Computed values

formula	symmetry	case	functional	calculated smallest valence-to-conduction band gap at the same k-point [eV]	experiment
orthorhombic ZrSnO<sub>4</sub>	Pmn2<sub>1</sub>, no. 31	-	DFT (PBEsol)	2.225	-
hexagonal MoSeTe	P6<sub>3</sub>mc, no. 186	-	GW (G₀W₀@PBE)	1.535	-
cubic PbHfO3	Pm-3m	-	HSEsol	3.419	PbHfO3 (perovskite, Pbam): band gap = 3.4 eV (optical measurement)
ScSbSe2Te	-	sheet, +1% biaxial strain in its plane	DFT (PBEsol)	0.641	-
rock-salt CsBr	Fm-3m	-3% biaxial strain in the (001) plane	HSE06 hybrid DFT	5.506	unstrained CsBr (Pm-3m): band gap = 7.3 eV
tetragonal ordered Hf<sub>0.5</sub>Zr<sub>0.5</sub>O<sub>2</sub>	P-4m2, no. 115	+3.38% [110]/[001] shear strain	HSE06@PBE	6.365	-
Sn<sub>3</sub>SO<sub>6</sub>	-	2D sheet	PBE0@PBE	3.914	-
orthorhombic Pb<sub>3</sub>CdS<sub>4</sub>	Pmmm, no. 47	-	rSCAN	0.506	-
tetragonal Cu<sub>2</sub>GaAlSe<sub>4</sub>	I-4, no. 82	under uniaxial strain of +1.5% in the [100] direction	DFT (PBEsol)	0.494	-
trigonal MgHg<sub>3</sub>Zn<sub>2</sub>S<sub>6</sub>	P3m1, no. 156	with the lattice vectors of CdHg<sub>3</sub>Zn<sub>2</sub>S<sub>6</sub>	HSE06@PBE	1.169	-
anatase titania	-	-1.5% (001) biaxial strain	GFN1-xTB (tight binding)	1.817	unstrained TiO2 (anatase, I41/amd): smallest direct gap = 3.5 eV
orthorhombic ordered Cd<sub>0.5</sub>Zn<sub>0.5</sub>O	Pmc2<sub>1</sub>, no. 26	under uniaxial strain of +1% in the [001] direction	RPBE	0.164	-